Computed values

scandium indium aluminum oxide ScIn2AlO6 (R3)
functional: LDA
electron band mass: 0.34 m_e

HfZrCN (P4/mmm)
functional: PBEsol
E_form: -1.49 eV atom⁻¹

rock-salt lead monoselenide, +1.6% (001) biaxial strain, out-of-plane dimension fixed
functional: PBE
electron band mass: 0.14 m_e
measured: unstrained PbSe (Fm-3m): electron mass 0.3 m_e (density-of-states)

CrB-type strontium monosilicide, -1.2% (100) biaxial strain
functional: LDA
density of states within about 0.2 eV of the Fermi energy: 0.387 states/eV per atom

intermetallic LaZn2 (P6/mmm), external pressure of 3 GPa
functional: r2SCAN
density of states within about 0.2 eV of the Fermi energy: 0.663 states/eV per atom
average band velocity magnitude at EF: 4.787 10⁵ m/s

TlGaPAs (Pmm2)
functional: PET-MAD-S 1.6 (machine-learned potential)
atomic volume: 25.1 Å³ per atom

cobaltous chloride (CoCl2), 2D slab, +1.5% uniaxial strain along the shortest lattice vector, other dimensions fixed
functional: SevenNet-0 (machine-learned potential)
remark: without LO-TO splitting
highest Γ-point phonon frequency: 227 cm-1

WSeTe, 2D slab, biaxial strain ε∥ = +0.5%
functional: PBEsol
remark: doubtful
valence band maximum below the vacuum level: 5.35 eV

CsGaTe2 (C2/c), -2% biaxial strain in the (010) plane
functional: HSE06@PBE
computed band gap: 2.23 eV

lead scandium tantalum oxide (Pb2ScTaO6) (Pmm2)
functional: r²SCAN+rVV10
computed minimum direct band gap: 3.120 eV

copper tin oxide CuSn7O8 (I4mm)
functional: PBE+D3(BJ)
density of states within about 0.4 eV of the Fermi energy: 0.138 states/eV per atom

TaWCo6 (P-6m2), +0.75% biaxial strain in the (11-20) plane
functional: EAM (force field)
atomic volume: 12.2 Å³ per atom

tetragonal sodium tetrahydroaluminate, -4.5% (001) biaxial strain
functional: PBE
atomic volume: 10.9 Å³ per atom
measured: unstrained NaAlH4 (I41/a): volume 11.92 Å³/atom (diffraction)

t-elemental selenium
functional: PET-MAD-S 1.6 (machine-learned potential)
compression modulus: 8 GPa
measured: bulk modulus 9.1 GPa (hexagonal, 298 K)

antiperovskite Ca3PbO (Pm-3m)
functional: revPBE+D3(BJ)
atomic volume: 22.1 Å³ per atom
measured: volume 22.77 Å³/atom (diffraction)

PbMgSeTe (P3m1)
functional: PBEsol
unit cell dimension a: 4.291 Å
c: 8.585 Å
density: 5.313 g/cm³
average nearest-neighbor distance: 2.762 Å
shortest bond length from Pb to its first coordination sphere: 3.004 Å
maximum first-shell bond length around lead: 3.308 Å

ordered Sn0.5Ge0.5Se0.25S0.5Te0.25 (Pm), +1.6% strain applied along the [001] axis
functional: GW (G₀W₀@PBE)
computed band gap: 0.63 eV

cinnabar mercury(II) telluride (P3_121)
functional: GW (G₀W₀@PBE)
computed band gap: 0.69 eV
measured: HgTe (zincblende, F-43m): band gap 0.0 eV (298 K, zero-gap, direct)

hexagonal Laves phase YOs2, -3% (0001) biaxial strain
functional: PBEsol
density of states within about 0.4 eV of the Fermi energy: 0.753 states/eV per atom
energy difference ΔE with respect to the unstrained lattice: 39.29 meV/atom
average of the two in-plane principal stresses (tension taken as positive): -13.25 GPa

TiSn3Se8 (P2/m), +2.25% biaxial strain in the (100) plane
functional: PBE+D3(BJ)
atomic volume: 24.7 Å³ per atom

In5BN6 (Cm)
functional: PBE
density: 6.479 g/cm³
average nearest-neighbor distance: 1.973 Å
unit cell dimension a: 12.73 Å
unit-cell parameter b: 3.487 Å
c: 7.965 Å
lattice parameter β (conventional cell): 104.1 °

intermetallic AgCuAl (C2/m)
functional: PBEsol
computed band gap: 0.00 eV

Pb4SOSeTe (Pm)
functional: rVV10
E_form: -0.62 eV atom⁻¹

intermetallic ZrOs2 (P6_3/mmc), -1.2% (0001) biaxial strain
functional: PET-MAD-S 1.6 (machine-learned potential)
atomic volume: 16.5 Å³ per atom
measured: unstrained ZrOs2 (P63/mmc): volume 16.57 Å³/atom (diffraction)

ordered Zr0.5Ti0.5GeSi (C2)
functional: rSCAN
computed band gap: 0.00 eV

TaNbO5 (Pm), +2% uniaxial strain along [001]
functional: LDA
remark: doubtful
computed band gap: 2.07 eV

HfGe3O8 (Immm)
functional: vdW-DF-cx
orientationally averaged effective hole mass (harmonic average): 1.560 m_e

intermetallic CoAl2 (Cmcm), with the lattice vectors of TiAl2
functional: LAK
density of states within about 0.2 eV of the Fermi energy: 0.529 states/eV per atom

hafnium titanium nitride Hf3Ti4N7 (R-3m), +1.6% (0001) biaxial strain
functional: r2SCAN
density of states within about 0.4 eV of the Fermi energy: 0.377 states/eV per atom
energy difference ΔE with respect to the unstrained lattice: 8.022 meV/atom
average of the two in-plane principal stresses (tension taken as positive): 7.877 GPa

ordered PbTe0.25Se0.25S0.5 (Fmm2)
functional: SevenNet-0 (machine-learned potential)
lowest zone-centre optic mode frequency (negative when imaginary): -37.39 cm-1

intermetallic PdCd3 (Pm-3m), +3% strain applied along the [001] axis
functional: PET-OMAD-S (machine-learned potential)
lowest zone-centre optic mode frequency (negative when imaginary): 88.85 cm-1

intermetallic Mn2AuAl (Pmmm)
functional: PBEsol
magnetization M: 1.49 Bohr magnetons per atom